HSE run on Pr7HfNi8Bi8 (#216) (remark: 4f levels left out) finished: theoretical band gap E_g = 0.00 eV
HSE run on TcBe16Sn8Ge7As32 (#81) finished: theoretical band gap E_g = 0.97 eV
r²SCAN run on La2Mn3FeSi4 (#115) finished: theoretical band gap E_g = 0.00 eV
r²SCAN run on Zr5Ir3 (P6122) finished: theoretical band gap E_g = 0.00 eV
HSE run on NaLuTe2 (#166) finished: theoretical band gap E_g = 1.88 eV
HSE run on Cu2CdGeTe4 (#121) finished: theoretical band gap E_g = 0.68 eV
HSE run on Bi8Al7Cr(BO3)16 (#1) finished: theoretical band gap E_g = 3.88 eV
r²SCAN run on Bi3TaO7 (#2) finished: theoretical band gap E_g = 3.01 eV
HSE run on CsIn3O5 (#62) finished: theoretical band gap E_g = 3.07 eV
HSE run on quartz-type AlAsO4 finished: theoretical band gap E_g = 6.28 eV
r2SCAN+rVV10 run on Pt5Cd (Cmmm) finished: theoretical band gap E_g = 0.00 eV
HSE run on Mg2NbN3 (#15) finished: theoretical band gap E_g = 2.05 eV
QSGW run on huntite-type YAl3(BO3)4 finished: theoretical band gap E_g = 10.42 eV [measured: optical gap 7.29 eV (vacuum-ultraviolet transmission cutoff)]
HSE run on Ca2BiCrO6 (#36) finished: theoretical band gap E_g = 2.45 eV
HSE run on Ba2TmInSe5 (#36) (remark: 4f levels left out) finished: theoretical band gap E_g = 2.08 eV
r²SCAN run on Ti4NiSi (#124) finished: theoretical band gap E_g = 0.00 eV